r²SCANh predicts that Heusler Ni2VSn has a volume of 13.6 Å3/atom. Experimentally, it has a volume of 13.74 Å³/atom (diffraction).